When MgGa2SiAs4(100) surface (I-42m, No. 121) (8.7 Å slab) is calculated with HSE06, the calculated band gap Eg is 0.00 eV.
When In8Sn intermetallic (I4/mmm, No. 139) is calculated with PET-OMAD-S (machine-learned potential) (remark: doubtful: it relaxed to a cell whose proportions differ from the given one's by over 8%; without LO-TO splitting), the highest Γ-point phonon frequency is 98 cm⁻¹.
We ran HSE06+D3(BJ) on ordered ZrSe0.5Te1.5 (Pm, No. 6) and found that its electronic DOS in a window of about ±0.2 eV centered on the Fermi energy is 0.070 states/eV per atom.
We ran PBEsol on Ti2CuAl3 intermetallic (P63/mmc, No. 194) and found that its theoretical density is 4.474 g/cm^3, its nearest-neighbor distance averaged over all atoms is 2.580 Å, its unit-cell edge length a is 5.129 Å, its cell length c is 7.828 Å and its average distance from Cu to its 6 nearest neighbors is 2.470 Å.
When the (100) surface of potassium nickel oxide K3NiO2 (P42/mnm, No. 136) (6.0 Å slab) is calculated with r2SCAN+rVV10, the magnetization M is 0.17 μB/atom.
When manganese carbodiimide (MnCN2) (R-3m, No. 166) is calculated with DD-RSH-CAM, the calculated largest energy gap near the Fermi level is 4.354 eV, the calculated energy gap between occupied and unoccupied states is 4.354 eV and the highest spin magnetic moment among all atomic sites is 4.626 μB. Experimentally, MnCN2 (R-3m) has a band gap of 3.4 eV (powder, 295 K, N K-edge X-ray emission and absorption).
When CuPdBiSe3 (P212121) is calculated with PET-OMat-S+D3(BJ) (machine-learned potential) (remark: doubtful: it relaxed to a cell whose proportions differ from the given one's by over 8%), the formation energy per atom is -0.29 eV per atom.
We ran r2SCAN+SOC on the (010) surface of ZnWO4 (P21/c) (11.7 Å film) and found that its calculated minimum direct energy gap is 2.638 eV.
When a substitutional As impurity at the Si site (As_Si) in Cu5Si2S7 (P1, No. 1) (1 of 4 replaced) is calculated with rMS-RPBEl (remark: doubtful: it includes the strain energy of another functional's geometry), the energy of substitution is 1.90 eV.
We ran r2SCAN+SOC on the (100) surface of RuSn2 (I4/mcm) (9.5 Å film) and found that its surface energy γ is 1.14 J m-2.
We ran r²SCAN on Zr2CoNiPd2Ge3 (Amm2, No. 38) and found that its formation energy per atom is -0.56 eV per atom.
When a substitutional Mg impurity at the In site (Mg_In) in Pd2ZnIn intermetallic (P4/mmm, No. 123) (1 of 8 replaced) is calculated with SevenNet-l3i5 (machine-learned potential), the energy of substitution is -0.82 eV.
When neutral Pt on the Y site (Pt_Y) in YPtAg2 intermetallic (I4/mmm, No. 139) (36-atom supercell, elemental reference states) is calculated with MACE-MPA-0 (machine-learned potential), the formation energy is 2.80 eV.
When a neutral Al vacancy (next to 2 As and 2 P) in Al4PAs2Sb (Amm2) (32-atom cell) is calculated with HSE06, the calculated largest energy gap near the Fermi level is 1.327 eV and the calculated energy gap between occupied and unoccupied states is 0.000 eV.
We ran MS1 on a free-standing 2D crystal of tantalum nickel telluride TaNi2Te3 (P21/m, No. 11) (1 monolayer) (remark: doubtful: it includes the strain energy of another functional's geometry) and found that its formation energy per atom is -0.36 eV per atom.
When Fe2PdB2 (P4/mbm) is calculated with PBEsol, the magnetization M is 0.73 μB/atom.
We ran r2SCAN+SOC on the silver tin selenide AgSn4Se5 (I4/m, No. 87) and found that its electronic DOS in a window of about ±0.2 eV centered on the Fermi energy is 0.302 states/eV per atom.
When F substituting for O (next to 2 Ti and 1 W) in WTiO4 (I-4m2) (12.5% F) is calculated with PBEsol+DMFT, the max. long-lived d moment (PM state) is 0.035 μB and the largest unscreened (instantaneous) d-shell local moment is 1.276 μB.
We ran HSE06 on the (010) surface of BaAg5Zn2 intermetallic (Immm, No. 71) (11.4 Å slab) and found that its calculated band gap Eg is 0.00 eV.
When the tantalum cobalt iridium germanide Ta2CoIrGe2 (Pmc21, No. 26) is calculated with BLYP, the calculated band gap Eg is 0.00 eV.
We ran BLYP on the (100) surface of ThCr2Si2-type SrCo2Si2 (I4/mmm) (7.8 Å film) and found that its electronic DOS in a window of about ±0.2 eV centered on the Fermi energy is 0.534 states/eV per atom.
We ran HSE06 on La5PSe4(100) surface (I4/mmm, No. 139) (8.5 Å slab) and found that its E_vac − EF is 2.36 eV.
We ran PBEsol on MnIr2Ni6 intermetallic (P-1, No. 2) (remark: not the ground state) and found that its electronic DOS in a window of about ±0.2 eV centered on the Fermi energy is 1.569 states/eV per atom, its electron spin polarization in an energy window around EF is 9.17 % and its highest spin magnetic moment among all atomic sites is 2.596 μB.
We ran PBEsol on the (010) surface of Ag2HgGeSeTe3 (Cm) (4.4 Å film) and found that its VBM depth below vacuum is 5.49 eV.
We ran r²SCAN on Cs2HgF6 (Fm-3m) (remark: doubtful: the cells may be in different spin or electronic states, so their differences needn't come from the stated change) and found that its electronic DOS in a window of about ±0.2 eV centered on the Fermi energy is 1.124 states/eV per atom.
When a neutral In self-interstitial (In_i) in ordered In0.8Ga0.2N (Imm2, No. 44) (30-atom supercell, elemental reference states) is calculated with r2SCAN+D3(BJ)-ATM, the formation energy is 5.70 eV.
We ran r²SCAN on a neutral Pd-on-Si antisite in Ti8PdSi2Sb4 (C2) (30-atom cell, from the pure elements) and found that its formation energy is 1.33 eV.
We ran r²SCAN on a substitutional Zn impurity at the Cd site (Zn_Cd) in cadmium germanium nitride (CdGeN2) (I-42d, No. 122) (1 of 10 replaced) and found that its unit-cell edge length a is 4.880 Å, its cell length c is 8.655 Å, its average distance from the dopant site to its 4 nearest neighbors is 2.112 Å and its relative variation of the volume per atom is -1.285 %.
We ran PBEsol on Li3Hg2In3Se6S2 (P1) and found that its electron effective mass is 0.14 m0.
When neutral In on the Sr site (In_Sr) (12-fold site) in strontium indium oxide Sr9In3O2 (P-3m1, No. 164) (28-atom supercell, elemental reference states) is calculated with HSE06 (remark: doubtful: it includes the strain energy of another functional's geometry), the formation energy is 0.82 eV.
When the (001) surface of Zr5S2 (C2/c) (12.7 Å film) is calculated with PBEsol, the surface energy γ is 1.77 J m-2.
We ran PET-OMat-S (machine-learned potential) on Zr substituting for Mo (6-fold site) in Mo5Si3 (C2/c) (1 in 20) and found that its energy of substitution is 0.29 eV.